MACE-MPA-0 (machine-learned potential) run on ordered PtGe0.4Si0.6 in C2/m finished: lowest q = 0 optical phonon frequency ν_opt (minus sign if imaginary) = -40.78 1/cm
PET-OMAD-S (machine-learned potential) run on Cd7S6Se in R3m (remark: without LO-TO splitting) finished: highest optical phonon frequency at Γ = 290 1/cm
PBE run on HfSi7C8 in P3m1 finished: CBM effective mass = 0.49 m_e
PBEsol run on rocksalt strontium monoselenide finished: average electronic part of the relative permittivity = 5.409, direction-averaged n(0) = 2.326, extraordinary minus ordinary refractive index = 0.000; vs experiment: electronic permittivity 4.9 (rock-salt), refractive index 2.22 (at 589 nm)
PET-OMat-S (machine-learned potential) run on Pd2Au3 in P4/mmm finished: E_f = -0.08 eV/atom
PBEsol run on Hf2ZrNbO8 in Pmm2 finished: cell volume per atom = 10.7 Å³ per atom
PET-OMAD-S (machine-learned potential) run on Zr4InAlN2 in P-6m2, -2% biaxial strain in the (0001) plane finished: total energy per atom referenced to zero strain = 11.25 meV per atom, mean in-plane normal stress in the tension-positive convention = -5.671 GPa
optB88-vdW run on zirconium mononitride in P63/mmc, +1.6% biaxial strain in the (0001) plane finished: D(E) averaged from about 0.2 eV below to about 0.2 eV above EF = 0.272 states/eV per atom, total energy per atom referenced to zero strain = 11.00 meV per atom, mean in-plane normal stress in the tension-positive convention = 8.905 GPa
PBE run on Sr2TaSnO6 in P4/mmm finished: lattice parameter a = 4.134 Å, cell parameter along the c axis = 8.358 Å, theoretical density = 6.636 g cm⁻³, mean NN distance = 2.201 Å, shortest center-to-vertex distance in the O coordination polyhedron = 1.963 Å, longest O bond length in the first coordination shell = 2.215 Å
PBEsol run on InScO3 in R3c, at 5 GPa finished: (V − V0)/V0 = -2.703 %
vdW-DF-cx run on AgNi in P3m1 (remark: doubtful: it includes the strain energy of another functional's geometry) finished: E_f = 0.24 eV/atom
HSE06@PBE run on Na2TaNbO6 in R3 finished: calculated band gap Eg = 4.56 eV
PET-OMAD-S (machine-learned potential) run on auricupride (Cu3Au) (remark: without LO-TO splitting) finished: highest optical phonon frequency at Γ = 218 1/cm
PBE run on GdLuO3 in P3m1 finished: theoretical density = 9.292 g cm⁻³, mean NN distance = 2.263 Å, lattice parameter a = 3.656 Å, cell parameter along the c axis = 5.871 Å, average distance from the Gd site to its 7 nearest neighbors = 2.399 Å
PBE+D3(BJ) run on 1T-hafnium(IV) selenide in P-3m1, -1.5% biaxial strain in the (0001) plane finished: cell volume per atom = 23.6 Å³ per atom
MACE-MPA-0 (machine-learned potential) run on Cr2AlSbSe6 in R3 finished: E_f = -0.51 eV/atom
PET-OMat-S (machine-learned potential) run on CuIr3Ni2 in P3m1 (remark: without LO-TO splitting) finished: highest optical phonon frequency at Γ = 264 1/cm
PET-OMat-S (machine-learned potential) run on WGe2SiO8 in Cmm2 finished: lowest q = 0 optical phonon frequency ν_opt (minus sign if imaginary) = 152.5 1/cm
PBEsol run on Sc2O3 in P-3m1 finished: cell volume per atom = 10.9 Å³ per atom; vs experiment: Sc2O3 (Ia-3): volume 11.80 Å³/atom (diffraction)
PBE run on vanadium trichloride, two-dimensional structure, +2.4% biaxial strain in its plane finished: mean NN distance = 2.397 Å, thickness d from the bottommost to the topmost atom = 2.702 Å, shortest center-to-vertex distance in the Cl coordination polyhedron = 2.397 Å, longest Cl bond length in the first coordination shell = 2.397 Å
PBEsol run on Zr4CP4 in I4/mmm (remark: without LO-TO splitting) finished: highest optical phonon frequency at Γ = 405 1/cm
HSE06 run on ScAlO3 in R32 finished: calculated band gap Eg = 6.35 eV
LDA run on Mg3SeTe2 in Imm2, +1.5% uniaxial strain along [100] finished: cell volume per atom = 30.6 Å³ per atom
r2SCAN run on Sc2Ti2O7 in C2/m, +1.5% biaxial strain in the (010) plane, other dimensions held finished: total energy per atom referenced to zero strain = 5.971 meV per atom, mean in-plane normal stress in the tension-positive convention = 5.153 GPa